First-principles data

r²SCAN run on wurtzite BN (remark: without LO-TO splitting) finished: maximum zone-center phonon frequency (no LO-TO splitting) = 1142 cm-1; vs experiment: BN (hexagonal, AA' stacking, P63/mmc): highest zone-centre phonon = 1367 cm⁻¹ (infrared spectroscopy)
PET-OMat-S (machine-learned potential) run on trigonal GaBP2 [P3m1], -0.8% isotropic strain within the (0001) plane (remark: without LO-TO splitting) finished: maximum zone-center phonon frequency (no LO-TO splitting) = 683 cm-1
PBEsol run on rhombohedral Al8P3NAs4 [R3m] (remark: without LO-TO splitting) finished: maximum zone-center phonon frequency (no LO-TO splitting) = 467 cm-1
LDA run on rhombohedral PbCdI4 [R-3m] (remark: without LO-TO splitting) finished: maximum zone-center phonon frequency (no LO-TO splitting) = 144 cm-1
SevenNet-l3i5 (machine-learned potential) run on orthorhombic CoCu2Al3 [Fmm2] (remark: without LO-TO splitting) finished: maximum zone-center phonon frequency (no LO-TO splitting) = 409 cm-1
PET-OMAD-S (machine-learned potential) run on orthorhombic ordered InP0.875As0.125 [Fmm2] (remark: without LO-TO splitting) finished: maximum zone-center phonon frequency (no LO-TO splitting) = 335 cm-1
PET-MAD-S 1.6 (machine-learned potential) run on tetragonal La2BiF2Cl [P4mm] (remark: without LO-TO splitting) finished: maximum zone-center phonon frequency (no LO-TO splitting) = 282 cm-1
PBE run on tetragonal SrHfO3, +2.25% axial strain in the [100] direction (remark: without LO-TO splitting) finished: maximum zone-center phonon frequency (no LO-TO splitting) = 798 cm-1
MACE-MPA-0 (machine-learned potential) run on orthorhombic CaSnZr2O6 [Pmm2] (remark: doubtful: it relaxed to a cell whose proportions differ from the given one's by over 8%; without LO-TO splitting) finished: maximum zone-center phonon frequency (no LO-TO splitting) = 707 cm-1
SevenNet-l3i5 (machine-learned potential) run on BaSrGe2S6 [P-6m2] (remark: without LO-TO splitting) finished: maximum zone-center phonon frequency (no LO-TO splitting) = 323 cm-1
rSCAN run on C, 2D form, uniaxially strained in-plane by -0.5%, normal to a shortest lattice vector (remark: doubtful: the k-mesh, or the interpolation on it, may be too coarse; without LO-TO splitting) finished: maximum zone-center phonon frequency (no LO-TO splitting) = 1637 cm-1
MACE-MPA-0 (machine-learned potential) run on Ga4Al2N3P3 [Cm] (remark: without LO-TO splitting) finished: maximum zone-center phonon frequency (no LO-TO splitting) = 583 cm-1
r²SCAN run on trigonal InBN2 [P3m1] (remark: without LO-TO splitting) finished: maximum zone-center phonon frequency (no LO-TO splitting) = 1148 cm-1
optB86b-vdW run on rock salt ZrN [Fm-3m] (remark: without LO-TO splitting) finished: maximum zone-center phonon frequency (no LO-TO splitting) = 495 cm-1
PBE run on WZ InP, +1.5% axial strain in the [0001] direction (remark: without LO-TO splitting) finished: maximum zone-center phonon frequency (no LO-TO splitting) = 308 cm-1; vs experiment: InP (F-43m): highest zone-centre phonon = 304 cm⁻¹ (at room temperature, by Raman scattering, on a single crystal)
PET-OMat-S (machine-learned potential) run on hexagonal WC, -4.5% (0001) biaxial strain, out-of-plane dimension fixed (remark: without LO-TO splitting) finished: maximum zone-center phonon frequency (no LO-TO splitting) = 682 cm-1